DFT results

orthorhombic ScLuO₂BrCl (#25) by SevenNet-l3i5+D3(BJ) (machine-learned potential) -> volume 20 Å³ per atom
trigonal AlGa₄InSb₆ (#156) by r2SCAN+D3(BJ)+SOC -> volume 30 Å³ per atom
monoclinic MgSnN₂ (magnesium tin nitride) (#8) by SevenNet-l3i5+D3(BJ) (machine-learned potential) -> volume 14 Å³ per atom
orthorhombic GaAlPBi (#25) by B3LYP -> volume 27 Å³ per atom
trigonal Ir₂YMgGe₂ (#164) by BLYP -> volume 19 Å³ per atom
tetragonal LiKTe (#129) by DFT-LDA -> volume 27 Å³ per atom [measured: volume = 30.12 Å³/atom (diffraction)]
monoclinic Sn (tin) (#12) by DFT (PBEsol) -> volume 36 Å³ per atom [measured: Sn (I41/amd): volume = 27.05 Å³/atom (diffraction)]
tetragonal ReLi₃O₄ (#121), at a pressure of 5 GPa by r2SCAN meta-GGA -> volume 10 Å³ per atom
tetragonal BaZrO₃ (barium zirconate) (#140), +1.5% (001) biaxial strain by rigid-ion Morse (force field) (remark: doubtful) -> volume 15 Å³ per atom [measured: unstrained BaZrO3 (Pm-3m): volume = 14.73 Å³/atom (diffraction)]
rhombohedral IrCr₃Zr₂ (#166) by HSE06 hybrid DFT -> volume 15 Å³ per atom
1T-titanium disulfide (#164) by DFT-LDA -> volume 17 Å³ per atom [measured: volume = 19.14 Å³/atom (diffraction)]
Ba4ZnIn (P4/mmm) by optB88-vdW -> volume 44 Å³ per atom
Sr3Al2As3P (C2), -1.2% uniaxial strain along [100] by DFT (PBEsol) -> volume 26 Å³ per atom
Ta2Nb3 (Fmmm) by rev-vdW-DF2 -> volume 18 Å³ per atom
hexagonal HfTe (#186) by DFT-LDA -> volume 26 Å³ per atom
orthorhombic InCd₂PN₄ (#31) by HSE06 hybrid DFT -> volume 13 Å³ per atom
Zr3Si (I4/mmm) by vdW-DF-cx -> volume 20 Å³ per atom
rhombohedral In₂C₃N₆ (#167) by CAM-B3LYP -> volume 14 Å³ per atom
tetragonal Hf₂Te (#139) by TM -> volume 21 Å³ per atom
VPd2Zn (Fmmm) by MACE-MPA-0 (machine-learned potential) -> volume 15 Å³ per atom
monoclinic Pt₃GeSi₂ (#8) by vdW-DF-cx -> volume 17 Å³ per atom
hexagonal AlAu₂Ti (#194) by vdW-DF2 -> volume 19 Å³ per atom
tetragonal VTaTi₂Ge₂ (#115) by DFT (PBEsol) -> volume 16 Å³ per atom
monoclinic Au₂Ca₂AsP (#8) by HSE06 hybrid DFT -> volume 22 Å³ per atom
rhombohedral WSTe (#160) by MACE-MPA-0+D3(BJ) (machine-learned potential) -> volume 21 Å³ per atom
monoclinic Pt₄S₂SeOTe₄ (#8) by rVV10 -> volume 22 Å³ per atom
orthorhombic Al₃CuLa₂CaGe₂ (#38) by r2SCAN meta-GGA -> volume 22 Å³ per atom
orthorhombic AlIn₄P₃Sb₂ (#44) by HISS -> volume 28 Å³ per atom
rhombohedral CdPb₃Se₂Te₂ (#160) by HSE06 hybrid DFT -> volume 40 Å³ per atom
monoclinic ordered Sn₀.₅Si₀.₁₂₅Ge₀.₃₇₅ (#8), -0.5% [001] uniaxial strain by GFN1-xTB (tight binding) -> volume 28 Å³ per atom
LuTaN2O (Ima2) by MACE-MPA-0 (machine-learned potential) (remark: doubtful) -> volume 12 Å³ per atom
Ir2ZnGe (P4/mmm) by r2SCAN meta-GGA -> volume 14 Å³ per atom